At the rev-vdW-DF2 level, ordered W$_{0.75}$Mo$_{0.25}$SSe in Pmm2, orthorhombic (at 2 GPa) shows a longest S bond length in the first coordination shell of 2.426 angstrom and a ΔV/V$_0$ of -3.767 %.
According to PBE, GeNiPt$_3$Si$_3$ in Pm, monoclinic (at 4 GPa) has an atomic volume of 14.6 Å3/atom.
According to SevenNet-l3i5 (machine-learned potential), SrLa2Cu2O6 in I4/mmm (-3% uniaxial strain along [100]) has a strain-induced change in total energy of 7.654 meV per atom and a uniaxial stress (tension positive) of -6.207 GPa.
According to MACE-MPA-0 (machine-learned potential), N$_2$SnTi in R$\bar{3}$m, rhombohedral has a lowest optical phonon frequency at Γ (imaginary shown as negative) of -231.9 cm^-1.
According to LAK, a 2D sheet of GeTe has an IP of 3.76 eV.
At the PBE level, AsBiO$_6$Sr$_2$ in I4/m, tetragonal (-1.5% biaxial strain in the (001) plane) shows a strain-induced change in total energy of 4.836 meV per atom and a mean in-plane normal stress in the tension-positive convention of -3.494 GPa.
At the PBEsol level, AlNi$_4$Ti in F$\bar{4}$3m, cubic (-0.8% biaxial strain in the (001) plane) shows a near-Fermi-level density of states (DOS, window half-width ≈ 0.2 eV) of 0.855 states/eV per atom, a strain-induced change in total energy of 1.552 meV per atom and a mean in-plane normal stress in the tension-positive convention of -2.242 GPa.
At the r2SCAN level, HfO$_6$RuSr$_2$ in C2/m, monoclinic (+4.5% biaxial strain in the (001) plane, other dimensions held) shows an avg. NN distance r$_{NN}$ of 2.175 angstrom, a shortest Sr nearest-neighbour distance of 2.679 angstrom and a longest Sr bond length in the first coordination shell of 3.111 angstrom.
At the PBEsol level, In$_2$O$_6$SiZn in R$\bar{3}$, rhombohedral (remark: doubtful) shows a hole eff. mass (directional harmonic avg.) of 1.610 mₑ.
According to LDA, O$_2$Ta in I4$_1$/amd, tetragonal has a near-Fermi-level density of states (DOS, window half-width ≈ 0.2 eV) of 0.218 states/eV per atom.
At the GFN1-xTB (tight binding) level, C$_7$NbSi$_6$ in R3m, rhombohedral (+1% biaxial strain in the (0001) plane) shows a calculated electronic band gap of 0.00 eV.
According to PBEsol, Ga3V3N8 in P-6 (+2% biaxial strain in the (0001) plane) has a strain component in the direction normal to (0001) of -1.383 %.
According to PBEsol, cubic perovskite AlLaO$_3$ (+1% biaxial strain in the (111) plane) has an atomic volume of 10.9 Å3/atom. As measured, unstrained AlLaO3 (Pm-3m) has a volume of 11.11 Å³/atom (diffraction).
According to LDA, Cd$_4$PbS$_5$ in C2/m, monoclinic has an atomic volume of 20.1 Å3/atom.
At the LDA level, ZrTiO4 in I-4m2 (+2.4% uniaxial strain along [110], other dimensions held) shows a strain-induced change in total energy of 5.874 meV per atom and a uniaxial stress (tension positive) of 6.656 GPa.
At the r2SCAN level, ordered In$_{0.875}$Al$_{0.125}$As in Pmm2, orthorhombic (+4.5% biaxial strain in the (001) plane) shows an atomic volume of 28.8 Å3/atom.